Calculated properties

At the DFT (LDA) level, an isolated sheet of Ge4P2BrCl (+1.5% uniaxial strain in its plane, at right angles to a shortest lattice vector) (remark: doubtful) shows an electron effective mass m* of 0.54 m_e.
At the MACE-MPA-0+D3(BJ) (machine-learned potential) level, an isolated sheet of BiSbTe3 (-1% biaxial strain in its plane) shows a wavenumber of the lowest-lying optical phonon at the Brillouin zone centre (negative if imaginary) of 43.76 cm⁻¹.
At the RPBE level, PdNi7Si8 [No. 8] (-2% biaxial strain in the (001) plane) shows a calculated VBM–CBM gap of 0.00 eV.
At the DFT-PBEsol level, SnRuAs2 [No. 160] shows a formation energy of 0.17 eV atom⁻¹.
According to DFT-PBEsol, GeSiO4 [No. 65] (-0.8% uniaxial strain along [100]) has an atomic volume of 8.6 A^3/atom.
According to MACE-MPA-0 (machine-learned potential), Ru2CoSn [Fm-3m] has a longitudinal acoustic velocity (polycrystalline average) of 5.259 km s⁻¹, a transverse elastic wave velocity in the polycrystal of 2.626 km s⁻¹ and a θD^el of 358.8 K.
According to PBE+D3, Ga5AlP6 [No. 8] (-3% uniaxial strain along [010]) has an orientationally averaged effective hole mass (harmonic average) of 0.234 m_e.
According to DFT-PBE, alpha-GeTe [R3m] (+2% biaxial strain in the (0001) plane, other dimensions held) has a wavenumber of the lowest-lying optical phonon at the Brillouin zone centre (negative if imaginary) of 83.49 cm⁻¹.
At the PBE+D3(BJ) level, PAsO4 [No. 62] (-2.4% biaxial strain in the (001) plane) shows an atomic volume of 12.7 A^3/atom. In experiments on unstrained PAsO4 (Pnma), the volume is 12.71 Å³/atom (diffraction).
According to RPBE, LiCd [No. 221] (remark: doubtful) has a ⟨vF⟩ of 10.95 10⁵ m/s.
At the PET-MAD-S 1.6 (machine-learned potential) level, rutile-type ZrO2 shows a wavenumber of the lowest-lying optical phonon at the Brillouin zone centre (negative if imaginary) of 110.2 cm⁻¹.
According to DFT-PBEsol, hcp Ir [P63/mmc] has a K0 of 388 GPa. Experimentally, Ir (phase not stated) has a bulk modulus of 355 GPa (298 K, isothermal).
According to DFT-r2SCAN, Sc4Ir7Co [C2/m] has a N(E) within ~0.4 eV of EF of 0.772 states/eV per atom.
At the r²SCAN+rVV10 level, ZrMoSe3Te [No. 156] shows an atomic volume of 24.1 A^3/atom.
At the DFT-r2SCAN level, In2GaAlO6 [No. 8] (-2.4% biaxial strain in the (100) plane) shows a lattice parameter along the a axis of 12.60 angstrom, a unit-cell parameter b of 3.120 angstrom, a c of 5.806 angstrom, a theoretical density of 6.172 g/cm^3, an average nearest-neighbor distance of 1.911 angstrom and a shortest Al–X distance (X in the first shell) of 1.748 angstrom.
At the PBE+D3 level, Ca2ZnBi2 [No. 72] shows a N(E) within ~0.2 eV of EF of 0.112 states/eV per atom.
At the DFT-PBEsol level, InGa2N2As [No. 156] (-2% biaxial strain in the (11-20) plane) shows a calculated VBM–CBM gap of 0.00 eV.
According to DFT-r2SCAN, InGaNSb [No. 160] (remark: doubtful) has a ⟨vF⟩ of 4.430 10⁵ m/s.
At the DFT-PBEsol level, an isolated sheet of Ga2SeS shows a calculated VBM–CBM gap of 1.94 eV.
According to DFT-PBEsol, an isolated sheet of CrSbS3 (+2.4% biaxial strain in its plane) has an average nearest-neighbor distance of 2.400 angstrom, a separation of the outermost nuclei along the surface normal of 6.011 angstrom, a shortest S–X distance (X in the first shell) of 2.205 angstrom and a longest S bond length in the first coordination shell of 2.642 angstrom.
According to PBE+D3(BJ), ScSbTe3 [No. 12] has an atomic volume of 28.8 A^3/atom.
According to GFN1-xTB (tight binding), Al5PAs4 [No. 160] has an atomic volume of 21.6 A^3/atom.
At the DFT-PBE level, GeOSe [P4/nmm] shows an atomic volume of 21.2 A^3/atom.
According to DFT (LDA), ReMoO6 [P4mm] (+1% uniaxial strain along [100]) has a N(E) within ~0.2 eV of EF of 0.161 states/eV per atom.